Simulation summary

With LDA, we obtain for the (010) α-V₂O₅ surface in #59 (5.8 Å film) a calculated E_g (direct) of 1.775 eV. In experiments on bulk V2O5 (Pmmn), the smallest direct gap is 2.3 eV (powder, diffuse reflectance).
With HSE06@PBE, we obtain for the (001) face of wulfenite (PbMoO₄) in #88 (12.0 Å film) a calculated E_g (direct) of 3.921 eV.
Calculations on Al₂GaAs₃ in #156 with PBE0@PBE yield a calculated E_g (direct) of 2.525 eV.
Calculations on the (112̄0) Ga₂InSb₃ surface in #156 (8.8 Å film) with PBEsol yield a calculated E_g (direct) of 0.921 eV.
With LDA, we obtain for ilmenite-type LiAsO₃ in #148 a calculated E_g (direct) of 3.898 eV.
Calculations on the (112̄0) AlH₃ surface in #167 (9.0 Å film) with PBE0@PBE yield a calculated E_g (direct) of 4.078 eV. In the lab, bulk AlH3 (R-3c) shows an optical gap of 3.72 eV (powder, UV-vis diffuse reflectance absorption edge).
Calculations on Al₄PAs₃ in #8 with PBE0@PBE yield a calculated E_g (direct) of 3.142 eV.
With PBE, we obtain for the (112̄0) Ga₅As₄Sb surface in #160 (6.2 Å film) a calculated E_g (direct) of 0.481 eV.
With HSE06@PBE, we obtain for the (010) surface of SiO2 in Cc (8.7 Å film) a calculated E_g (direct) of 3.662 eV. When bulk SiO2 (P42/mnm) is measured, the optical gap is 8.75 eV (single crystal, 290 K, optical absorption threshold).
With r2SCAN, we obtain for the (100) Pb₄S₂SeTe surface in #12 (7.0 Å film) a calculated E_g (direct) of 0.717 eV.
With r2SCAN, we obtain for the (112̄0) SiGe₃ surface in #156 (8.0 Å film, hydrogen-capped) a calculated E_g (direct) of 1.925 eV.
With MS2, we obtain for the (110) surface of antifluorite Na2Se in Fm-3m (4.8 Å film) a calculated E_g (direct) of 2.593 eV.